[r²SCAN] trigonal SrZn₂P₂ (101̄1) (P3̄m1): ionization energy = 3.74 eV; vs measured: SrZn2P2 (P-3m1): ionisation energy 5 eV (powder, photoelectron yield spectroscopy)
[r²SCAN] monoclinic Co₂Te₃O₈ (1 1 1) (C2/c): ionization energy = 4.86 eV
[r²SCAN] rhombohedral Mg₂Cr₃TiS₈ (011̄5) (R3̄m): ionization energy = 5.13 eV
[r²SCAN] tetragonal BaLaMgRuO₆ (1 0 0) (I4̄): ionization energy = 5.52 eV
[r²SCAN] cubic Li₃Bi (1 1 1): ionization energy = 3.03 eV; vs measured: Li3Bi (Fm-3m): ionisation energy 3.6 eV (photoemissive threshold)
[r²SCAN] hexagonal NaCl (0001) (P6₃/mmc): ionization energy = 7.12 eV; vs measured: NaCl (Fm-3m): ionisation energy 8.54 eV (photoelectric threshold)
[r2SCAN+rVV10] orthorhombic Sb₆O₁₃ (1 1 0) (Imm2): ionization energy = 7.04 eV
[r²SCAN] Zn4MnTe4Se (I-4), (210) surface: ionization energy = 5.28 eV
[r²SCAN] monoclinic Ag₂BeSiS₄ (0 1 0) (Pc): ionization energy = 6.20 eV
[r²SCAN] NaClF4 (I4/mcm), (100) surface: ionization energy = 8.25 eV
[r²SCAN] monoclinic Ba₂O(SO₄) (C2/m), (0 0 1) face: ionization energy = 5.35 eV
[r²SCAN] LiP (P21/c), (100) surface: ionization energy = 3.70 eV
[r²SCAN] orthorhombic Ca₂PF (1 1 2) (Pmmn): ionization energy = 3.54 eV
[r²SCAN] tetragonal ScInS₃ (0 0 1) (I4₁/amd): ionization energy = 6.08 eV
[r2SCAN+rVV10] trigonal MoSeS (0001) (P3̄m1): ionization energy = 4.86 eV
[r²SCAN] ZrMoO5 (C2/c), (100) surface: ionization energy = 7.55 eV